formula  symmetry  system  theory  remark  result  experiment
AlCuV  I4mm  -  PET-OMAD-S (machine-learned potential)  -  volume 12.9 Å³ per atom  -
CrMoV2  Fm-3m  uniaxially strained by +1.5% along [110]  HSE06 hybrid DFT  -  lowest optical-branch frequency at the BZ center (negative for an imaginary mode) 240.4 cm⁻¹  -
hexagonal-diamond Ge  P63/mmc  +2% uniaxial strain along [1-100], other dimensions held  optB88-vdW  without LO-TO splitting  top zone-centre optical mode 267 cm⁻¹  unstrained Ge (4-layer polytype, P63/mmc): highest zone-centre phonon = 299 cm⁻¹ (powder, Raman)
HgPbSe2  R3m  -  r²SCAN+rVV10  without LO-TO splitting  top zone-centre optical mode 172 cm⁻¹  -
Ni2W  Immm  -  HSE06 hybrid DFT  doubtful: it includes the strain energy of another functional's geometry  enthalpy of formation 0.06 eV/atom  -
AlIn2ScN4  Amm2  P = 8 GPa  r2SCAN meta-GGA  without LO-TO splitting  top zone-centre optical mode 694 cm⁻¹  -
CoFe7  Fm-3m  -  LDA (VWN)  -  density of states within about 0.2 eV of the Fermi energy 1.601 states/eV per atom; maximum spin magnetic moment on a single atom 0.000 μB  -
PbBa2F6  Immm  -  PBE0  -  calculated E_g 7.06 eV  -